Computed values

According to DFT (PBEsol), NaCuAl2Se4 in I-4 has an enthalpy of formation of -0.8 eV per atom.
According to DFT (PBEsol), K2TeCl4 in I4/mmm, #139 has a mean atomic volume of 31 Å3/atom.
At the LAK level, CaSc2Ru in P4/mmm shows a mean atomic volume of 25 Å3/atom.
At the PET-MAD-S 1.6 (machine-learned potential) level, In3Al2Sb2As3 in R3m, #160 (-2% [1-100] uniaxial strain) (remark: without LO-TO splitting) shows a top zone-centre optical mode of 359 1/cm.
According to DFT (PBEsol), W2IrNi in Pmm2 (-1.5% uniaxial strain along [100]) has a density of states within about 0.2 eV of the Fermi energy of 0.644 states/eV per atom, a mean magnitude of the group velocity on the Fermi surface of 4.308 10⁵ m/s, an energy relative to the unstrained structure of 5.001 meV atom⁻¹ and an applied uniaxial stress (σ > 0 for tension) of -7.661 GPa.
At the DD-PBE0+SOC level, orthorhombic Ba2In2O5 ((001) in-plane biaxial strain of -1%) shows a calculated E_g^dir of 2.878 eV. Measurements on Ba2In2O5 (Ima2) find an optical gap of 2.94 eV (at an unstated temperature, by diffuse reflectance spectroscopy, on a polycrystal).
According to HSE06 hybrid DFT, VPd in P2/m, #10 (remark: doubtful: the cells may differ in a second way, such as a distortion that only some of them made, so their differences needn't come from the stated change) has a density of states within about 0.4 eV of the Fermi energy of 0.657 states/eV per atom and a maximum zone-centre vibrational frequency of the computational cell of 255.5 1/cm.
At the GFN1-xTB (tight binding) level, SnSi7 in P3m1, #156 (biaxially strained by +3.6% in the (0001) plane, cell otherwise fixed) shows an energy relative to the unstrained structure of 28.19 meV atom⁻¹ and an average in-plane stress (tensile positive) of 4.855 GPa.
At the r2SCAN meta-GGA level, MgCdS2 in P-4m2 (-1.2% biaxial strain in the (001) plane) shows an energy relative to the unstrained structure of 1.183 meV atom⁻¹ and an average in-plane stress (tensile positive) of -0.619 GPa.
At the r2SCAN+D3(BJ)-ATM level, La2Pd2PBiO2 in P4mm, #99 (under an applied pressure of 10 GPa) shows a mean atomic volume of 18 Å3/atom.
At the SOGGA level, CsIrS2 in R-3m (remark: without LO-TO splitting) shows a top zone-centre optical mode of 341 1/cm.
At the HSE06 hybrid DFT level, β-TeO3 ((0001) in-plane biaxial strain of -1%) shows a calculated band gap of 3.1 eV. Measurements on unstrained TeO3 (VF3-type rhombohedral (phase I, beta-TeO3), R-3c) find a band gap of 3.25 eV (powder).
At the TASK level, CsSnF2Br in Cm (+1.5% uniaxial strain along [010]) shows a calculated E_g^dir of 4.232 eV.
At the AK13 level, In5Ga2P3Sb4 in R3m shows a calculated band gap of 0.0 eV.
At the r2SCAN meta-GGA level, CsLi2As in R-3m, #166 shows a cell length a of 4.477 Å, a c-axis lattice parameter of 18.84 Å, a D_calc of 3.377 g/cc and an average nearest-neighbor distance of 2.789 Å.
According to HSE06 hybrid DFT, MgGa2PbN4 in I-42m, #121 has a calculated band gap of 1.6 eV.
At the PET-MAD-S 1.6 (machine-learned potential) level, La2Y2BiSb in Imma, #74 shows a bulk modulus B_0 of 54 GPa.
At the HSE06 hybrid DFT level, BaCaSr4In2O2 in I4/mmm, #139 shows an enthalpy of formation of -1.3 eV per atom.
According to DFT-LDA, WC-type HfS has a mean atomic volume of 16 Å3/atom.
According to SCAN, Ga2Hf2O7 in C2/m has an effective mass of electrons of 0.43 mₑ.
At the r2SCAN meta-GGA level, Sc2ZnGeO6 in R3, #146 (strained +5.4% in shear between [11-20] and [1-100]) shows a lowest zone-center optical phonon frequency (negative if imaginary) of 107.8 1/cm, an ε_∞ (isotropic average) of 4.289 and a long-wavelength index of refraction (isotropic average) of 2.071.
According to LDA (VWN), BaGeF6 in R-3, #148 has a calculated E_g^dir of 6.257 eV.
According to DFT (PBEsol), Li2GaF5 in P4/mmm, #123 has an effective mass of electrons of 0.65 mₑ.
At the RPA@r2SCAN level, KNaO in P4/nmm, #129 shows an enthalpy of formation of -1.3 eV per atom.
At the MS2 level, MgZr2Si in P4/mmm, #123 shows a mean atomic volume of 19 Å3/atom.
According to HSE06 hybrid DFT, LuScIn2N4 in I4/mmm, #139 (under an applied pressure of 8 GPa) has a mean atomic volume of 12 Å3/atom.
At the HSEsol level, SrTiN2 in P4/nmm, #129 shows a calculated band gap of 1.9 eV. In experiments on it, the band gap is 1.63 eV (polycrystal, optical absorption edge).
According to PBEsol+DMFT, MnPdPt2O6 in Cmmm, #65 (remark: not the ground state) has a highest long-lived on-site d-electron moment in the paramagnetic (PM) phase of 4.851 μB and a maximum instantaneous local moment of a d shell of 4.867 μB.
According to HSE06 hybrid DFT, HfCdNAs in R-3m, #166 has a density of states within about 0.2 eV of the Fermi energy of 0.307 states/eV per atom.
According to r2SCAN meta-GGA, LaLu3O6 in Pmn21, #31 ((100) in-plane biaxial strain of +2%) has a mean atomic volume of 13 Å3/atom.
According to DD-r2SCANH, InGaAl2N4 in I-4, #82 has a calculated E_g^dir of 3.804 eV.
According to r2SCANh, K2CaZn2Te4 in C2/m, #12 has a calculated E_g^dir of 2.228 eV.